Simulation summary

formula; symmetry; case; method; remark; result; experiment
SrZn2N2 (11-20); P-3m1, trigonal; 5.4 Å thick film; LDA; doubtful: it includes the strain energy of another functional's geometry; surface energy per unit area 1.37 J m-2; -
TiO2-II (001); Pbcn, orthorhombic; 7.3 Å thick film; LDA+U; -; IP 6.68 eV; TiO2 (P42/mnm): ionisation energy = 7.57 eV (single crystal, (001) face, UPS work function plus XPS valence-band edge)
CoAl; P2_13, cubic; -; GGA-PBE; -; unit cell dimension a 4.593 Å; -
PtPd3Ge2Si2; Pm; Pb substituting for Ge (site 1 of 2), 12.5% Pb; GGA-PBEsol; -; DOS near EF (about ±0.4 eV) 0.270 states/eV per atom; -
wurtzite MgO (11-20); -; 13.2 Å thick film; LDA; doubtful: it includes the strain energy of another functional's geometry; surface energy per unit area 1.73 J m-2; MgO (Fm-3m): mean surface energy = 1 J/m² (298 K, in vacuum)
MgNi4O5; R-3m; neutral Mg-on-Ni antisite (site 2 of 2), 40-atom cell; GGA-PBEsol; -; "spin polarization near the Fermi level -19.89 %; maximum atom-resolved spin moment 1.523 μB"; -
In2O3 (110); C2/m, monoclinic; 9.5 Å thick film; GGA-PBEsol; -; EA 5.07 eV; In2O3 (Ia-3): electron affinity = 4.5 eV
chalcopyrite CuInSe2; I-42d; (110) surface, 6.2 Å film; GGA-PBEsol; -; EA 4.43 eV; CuInSe2 (I-42d): electron affinity = 4.58 eV
GaAlBAs3 (11-20); P3m1, trigonal; 3.8 Å thick film; GGA-PBE; -; EA 3.87 eV; -
K3P (0001); P6_3/mmc, hexagonal; 5.1 Å thick film; PET-OMat-S (machine-learned potential); -; surface energy per unit area 0.20 J m-2; -
ZnGeN2; R3m, rhombohedral; point defect S_N (next to 3 Ge and 1 Zn), 1 out of 14; SevenNet-0+D3(BJ) (machine-learned potential); -; substitutional energy 0.41 eV; -
carobbiite (KF); -; -; r²SCAN; doubtful; hole conductivity effective mass (directional harmonic mean) 2.885 mₑ; -
FeOCl; Pmmn, orthorhombic; nanosheet, 2-layer slab; optB88-vdW; not the ground state; magnetization M 1.41 μB/atom; -
In3Ga2P3As2; Cm; neutral As vacancy (next to 3 Ga and 1 In), 30-atom cell, from the pure elements; r²SCAN; -; ΔEf 3.54 eV; -
trigonal Te; P3121; -; r2SCAN+rVV10; doubtful: the gap is so narrow that the bands may be crossed or inverted; calculated lowest direct band-gap energy E_dir 0.116 eV; band gap = 0.33 eV (hexagonal)
PdSeS (100); Pca2_1, orthorhombic; 5.7 Å thick film; GGA-PBE; doubtful: it includes the strain energy of another functional's geometry; surface energy per unit area 0.59 J m-2; -